DFT results

Formula; Space group; System; Method; Remark; Result; experiment
cubic magnesium silicide (Mg₂Si); Fm3̄m; pressurized to 1.5 GPa; HSE12s; -; calculated band gap 0.5 eV; Mg2Si (Fm-3m) at ambient pressure: band gap = 0.8 eV (approximate value)
cubic Ca₃CuSr; Pm3̄m; -; GGA-PBEsol; -; volume 37 Å³ per atom; -
Hf3TiC4; I4/mmm; -; GGA-PBEsol; without LO-TO splitting; highest zone-center phonon frequency 671 cm⁻¹; -
tetragonal Ga₄Ta₂Zr; I4/mmm; -; SCAN+rVV10; -; volume 17 Å³ per atom; -
monoclinic Br₄GeK₂; C2/m; under biaxial strain of -0.5% in the (001) plane; r²SCAN; -; calculated smallest direct gap 2.876 eV; -
rhombohedral F₆MoPb; R3̄; -; r²SCAN; doubtful: the cell isn't fully relaxed; formation energy -2.6 eV per atom; -
Li4HF3; Pm-3m; +2.25% shear strain between [110] and [001]; GGA-PBEsol; -; "energy relative to the unstrained cell 0.735 meV/atom; shear stress 1.298 GPa"; -
pyrochlore La2Hf2O7; Fd-3m; -; SCAN+rVV10; -; formation energy -4.0 eV per atom; -
tetragonal CaPt₂SnTi; I4̄m2; -; r²SCAN; -; density of states within about 0.2 eV of the Fermi level 0.707 states/eV per atom; -
monoclinic Co₃NiRh₂; C2/m; under uniaxial strain of +2% in the [001] direction, other dimensions fixed; GGA-PBEsol; without LO-TO splitting; highest zone-center phonon frequency 266 cm⁻¹; -
orthorhombic N₃ScTi₂; Immm; -; GGA-PBEsol; -; bulk modulus 270 GPa; -
orthorhombic Cu₂InLa₂; Immm; -; r²SCAN; -; bulk modulus 62 GPa; -
tetragonal Al₂MoZn; I4̄m2; -; HSE; -; formation energy -0.3 eV per atom; -
tetragonal CuRuSi₂Sr₂; P4̄m2; -; mBEEF; -; density of states within about 0.2 eV of the Fermi level 0.479 states/eV per atom; -
InSb3STe5; Cm; -; PET-OMAD-S+D3(BJ) (machine-learned potential); -; "shear modulus (Hill average) 20.78 GPa; Young's modulus (Hill average) 54.62 GPa; Poisson's ratio (Hill average) 0.314"; -
rhombohedral Cd₂S₂Te₃Zn₃; R3m; -; HSE; -; calculated smallest direct gap 0.943 eV; -
orthorhombic Nb₂Se₅; Fdd2; -; GGA-PBEsol; -; lowest optical phonon at the zone centre (negative if imaginary) -26.06 cm⁻¹; -
rhombohedral C₃N₆Sc₂; R3̄c; -; HSE; -; "lattice constant a 5.989 Å; lattice constant c 28.81 Å; density 2.337 g/cm³; mean distance to the nearest neighbour 1.391 Å"; -
Cr2Fe; Cmcm; -; r2SCAN+SOC; -; calculated band gap 0.0 eV; -
monoclinic Te₄TiZr; P2/m; -2% uniaxial strain parallel to [001]; HSE06+D3(BJ); doubtful; density of states within about 0.2 eV of the Fermi level 0.243 states/eV per atom; -
hexagonal Ag₅Sr; P6/mmm; under biaxial strain of +3% in the (112̄0) plane; r²SCAN; -; volume 22 Å³ per atom; unstrained Ag5Sr (P6/mmm): volume = 21.29 Å³/atom (diffraction)
orthorhombic BeCdHgTe₃; Imm2; -; MACE-MPA-0 (machine-learned potential); -; volume 32 Å³ per atom; -
trigonal BaHfO₈V₂; P3̄m1; -; BEEF-vdW; -; formation energy -3.0 eV per atom; -
monoclinic Cu₂NiSn₄; C2/m; -1% uniaxial strain parallel to [001]; r²SCAN; -; "lattice constant a 12.41 Å; lattice constant b 4.155 Å; lattice constant c 5.310 Å; density 8.302 g/cm³; mean distance to the nearest neighbour 2.584 Å; shortest distance from Ni to its first shell of neighbours 2.536 Å"; -
monoclinic GaN₃Sc₂; C2/c; constrained to the Sc₂InN₃ lattice; HSE; -; calculated smallest direct gap 2.556 eV; -
monoclinic GePb; C2/m; pressurized to 2 GPa; HSE; -; density of states within about 0.2 eV of the Fermi level 0.081 states/eV per atom; -
cubic AlCuPtTi; F4̄3m; -; LDA; -; volume 14 Å³ per atom; -
tetragonal AuGa₂SrZn; I4̄m2; -; GGA-PBEsol; -; formation energy -0.5 eV per atom; -
Co3Ga2Ge; Cmmm; -; HSE; -; net magnetic moment 0.4 μB per atom; -
tetragonal IrSnSr; P4/nmm; -; HISS; -; density of states within about 0.2 eV of the Fermi level 0.414 states/eV per atom; -
NaTlSe2; R-3m; -; GGA-PBEsol; -; lowest optical phonon at the zone centre (negative if imaginary) 52.16 cm⁻¹; -
monoclinic O₃S₃Sc₄; C2; -; GGA-PBEsol; -; volume 17 Å³ per atom; -